First-principles data

DFT-PBE run on HgCdSTe in P-4m2, on the lattice of HgZnSTe finished: theoretical band gap = 0.00 eV
DFT-HSE06 run on thortveitite-type Mn2P2O7, +1% equibiaxial strain in (100), other strain components zero finished: theoretical band gap = 4.57 eV
LDA (VWN) run on β-GaTe finished: theoretical band gap = 0.00 eV [experiment: GaTe (P63/mmc): smallest direct gap 1.45 eV (film, optical transmission)]
r²SCANh run on HfGe2SiO8 in Pm finished: theoretical band gap = 3.44 eV
GW (G0W0 from PBEsol) run on ordered W0.5Mo0.5S2 in Pm, +2.25% equibiaxial strain in (001), other strain components zero finished: theoretical band gap = 1.11 eV [experiment: unstrained W0.5Mo0.5S2 (alloy, P63/mmc): band gap 1.4 eV (photoluminescence at ambient conditions)]
DFT-PBE run on ordered Sn0.25Ge0.125Si0.625 in Cm, uniaxial [001] strain of +1.6% finished: theoretical band gap = 0.00 eV
GW (G0W0 from PBE) run on RbAsF6 in R-3 finished: theoretical band gap = 9.80 eV
DFT-PBEsol run on Y3ReB7 in Cmcm, -2.4% biaxial strain in the (001) plane finished: theoretical band gap = 0.00 eV
optB86b-vdW run on C14 TiZn2, +3% equibiaxial strain in (0001), other strain components zero finished: theoretical band gap = 0.00 eV
PBE0@PBE run on ZnS in P63mc, constrained to the ZnSe lattice finished: theoretical band gap = 3.41 eV [experiment: unstrained ZnS (2H, P63mc): band gap 3.91 eV (2 K, gap at Gamma)]
HSEsol run on SrBiSbO6 in P312, at 5 GPa finished: theoretical band gap = 3.33 eV
HSE06@PBE run on InGaAlSb3 in Cm, started as Cm (form 2) finished: theoretical band gap = 0.94 eV
revPBE run on ScPb2TaO6 in Amm2 finished: theoretical band gap = 2.98 eV
DFT (LDA) run on rocksalt CsCl in Fm-3m, pressure: 3 GPa finished: theoretical band gap = 4.60 eV [experiment: CsCl (Pm-3m) at ambient pressure: band gap 8.3 eV]
HSE03 run on anatase (TiO2) finished: theoretical band gap = 3.35 eV [experiment: band gap 3.2 eV (anatase, bulk)]
r²SCAN+rVV10 run on As3Sb in Pm, -1.6% uniaxial strain along [001] finished: theoretical band gap = 0.00 eV
r²SCAN+rVV10 run on Pb4SSe3 in Pmm2 finished: theoretical band gap = 0.54 eV
rSCAN run on LaLuAl2O6 in R32, +2.4% biaxial strain in the (0001) plane finished: theoretical band gap = 5.24 eV
DFT-HSE06 run on HfSi2O6 in C222 finished: theoretical band gap = 6.64 eV
DFT-PBE run on HfZrSi2O8 in C222 finished: theoretical band gap = 3.62 eV
DFT-PBE run on fcc Cu, pressure: 2.5 GPa finished: theoretical band gap = 0.00 eV [experiment: Cu (Fm-3m) at ambient pressure: band gap 0 eV (a metal, no gap)]
DFT-PBEsol run on Y4GaAlAs6 in P3m1 finished: theoretical band gap = 0.55 eV
DFT-PBEsol run on CdHgAsI in R3m, under biaxial strain of -2% in the (0001) plane finished: theoretical band gap = 0.00 eV
DFT-r2SCAN run on K6ZnS4 in P63mc, constrained to the K6ZnSe4 lattice finished: theoretical band gap = 2.18 eV